Computed values

- ordered Hg$_{0.25}$Zn$_{0.75}$Se$_{0.5}$Te$_{0.5}$ in R3m, +1% strain applied along the [1$\bar{1}$00] axis: MACE-MPA-0 (machine-learned potential) lowest optical phonon at the zone centre (negative if imaginary) 25.08 cm⁻¹
- K2PbHfTe4 in P2/m, at 1 GPa: DFT-r2SCAN lowest optical phonon at the zone centre (negative if imaginary) 38.70 cm⁻¹
- CuGe$_2$As$_3$ in Cc, cell parameters taken from CuSn$_2$As$_3$: DFT-PBEsol lowest optical phonon at the zone centre (negative if imaginary) 61.97 cm⁻¹
- ordered In$_{0.75}$Al$_{0.25}$As$_{0.5}$Sb$_{0.5}$ in P3m1, external pressure of 4 GPa: DFT-r2SCAN (remark: without LO-TO splitting) highest zone-center phonon 359 cm-1
- TiNiCuSi$_2$ in I$\bar{4}$m2: DFT-r2SCAN lowest optical phonon at the zone centre (negative if imaginary) 163.2 cm⁻¹
- HfPt2Se6 in R-3: vdW-DF3-opt2 volume 22.9 Å³/atom
- Na2HgSiS4 in I-42m, -4.5% uniaxial strain along [110], other dimensions held: DFT-HSE06 lowest optical phonon at the zone centre (negative if imaginary) 39.33 cm⁻¹
- Ni3S in Cmcm, +4.5% biaxial strain in the (001) plane, other dimensions held: DFT (LDA) calculated band gap 0.00 eV
- zinc-blende ZnSe in F-43m, -1% biaxial strain in the (110) plane: PET-MAD-S 1.6 (machine-learned potential) mean lattice thermal conductivity at 300 K 23.26 W/(m K), mean lattice thermal conductivity at 300 K with a single isotope of each element 24.77 W/(m K) [expt.: unstrained ZnSe (F-43m): thermal conductivity = 19 W/(m K) (300 K)]
- TiRu$_2$RhAl$_2$ in P2/m: HISS calculated band gap 0.00 eV
- HfZnNiAl in P6$_3$mc: DFT-HSE06 formation energy -0.47 eV/atom
- WPdPt in Cmcm, +3.6% biaxial strain in the (100) plane: HSEsol volume 15.3 Å³/atom
- TaPtAl in F-43m, -2.4% uniaxial strain along [110]: SevenNet-0 (machine-learned potential) energy relative to the unstrained cell 2.502 meV/atom, uniaxial stress, positive in tension -1.567 GPa
- ordered IrIn$_{0.5}$Ga$_{0.5}$ in P4/mmm: DFT-HSE06 (remark: without LO-TO splitting) highest zone-center phonon 235 cm-1
- ordered Cs$_{0.8}$Li$_{0.2}$I in R$\bar{3}$m: HISS+SOC calculated smallest direct gap 4.604 eV
- InGaAl4P6 in P3m1, #156, -3% biaxial strain in the (0001) plane: revPBE0 calculated smallest direct gap 3.286 eV
- tetragonal BeAg2GeS4 in I-42m, No. 121: DFT (LDA) (remark: doubtful) mean electronic relative permittivity 8.295, long-wavelength refractive index (mean over directions) 2.880
- CdB$_2$SiO$_6$ in R$\bar{3}$: GAM mean electronic relative permittivity 3.293, long-wavelength refractive index (mean over directions) 1.815, birefringence (extraordinary less ordinary index) -0.097
- MgCd3S2Se2 in R3m, at 6 GPa: PET-OMat-S (machine-learned potential) volume 24.6 Å³/atom
- ordered Mg$_{0.5}$Zn$_{0.5}$O in P4/mmm, uniaxially strained by +3% along [110], zero transverse strain: DFT-r2SCAN energy relative to the unstrained cell 6.499 meV/atom, uniaxial stress, positive in tension 7.069 GPa
- ordered Sn$_{0.25}$Si$_{0.75}$ in P$\bar{4}$m2, external pressure of 0.5 GPa: PET-MAD-S 1.6 (machine-learned potential) (remark: without LO-TO splitting) highest zone-center phonon 464 cm-1
- ScAl$_2$ in P6/mmm: MACE-MPA-0 (machine-learned potential) formation energy -0.46 eV/atom [expt.: ScAl2 (Fd-3m): formation enthalpy = -141.6 kJ/mol, or -0.4892 eV/atom (reaction calorimetry)]
- Ti3MoRu4 in Pmmm: PET-MAD-S 1.6 (machine-learned potential) (remark: without LO-TO splitting) highest zone-center phonon 274 cm-1
- ordered LaP$_{0.5}$As$_{0.5}$ in R$\bar{3}$m: DFT-PBEsol elastic constant C33 115.0 GPa, elastic constant C44 60.30 GPa, Poisson's ratio (Hill average) 0.253, longitudinal speed of sound in a polycrystal 4.805 km/s, transverse speed of sound in a polycrystal 2.764 km/s, elastic Debye temperature 302.4 K
- Ca$_2$N$_2$F in C2/c, (001) biaxial strain, ε = +2%: DFT-r2SCAN lowest optical phonon at the zone centre (negative if imaginary) 142.3 cm⁻¹
- RhSn$_2$ in I4/mcm, (110) biaxial strain, ε = +3%: DFT (LDA) density of states within about 0.2 eV of the Fermi level 0.419 states/eV per atom, energy relative to the unstrained cell 21.68 meV/atom, mean in-plane stress, positive in tension 5.936 GPa
- Cs2Pb2O3 in R-3m: r2SCAN+rVV10 calculated band gap 1.48 eV
- T′-phase lanthanum copper oxide, (110) biaxial strain, ε = +2%: AM05 density of states within about 0.2 eV of the Fermi level 0.140 states/eV per atom
- LaRuCoAs$_2$ in I$\bar{4}$m2: MACE-MPA-0 (machine-learned potential) shear modulus (Hill average) 34.49 GPa, Young's modulus (Hill average) 91.88 GPa, elastic constant C11 179.5 GPa, elastic constant C12 76.19 GPa, elastic constant C13 79.62 GPa, elastic constant C33 81.17 GPa
- Ba$_2$Al$_2$Se$_5$ in P$\bar{3}$m1: rVV10 volume 31.3 Å³/atom
- AgZr$_6$Sn in P$\bar{6}$m2: DFT-PBEsol density 7.620 g/cm³, mean distance to the nearest neighbour 3.050 Å, lattice constant a 6.171 Å, lattice constant c 5.115 Å, mean distance from the Ag site to its 12 nearest neighbours 3.096 Å
- BaCd2S3 in Immm, on the lattice of BaSr2S3: DFT-PBEsol (remark: doubtful) mean electronic relative permittivity 8.376, long-wavelength refractive index (mean over directions) 2.894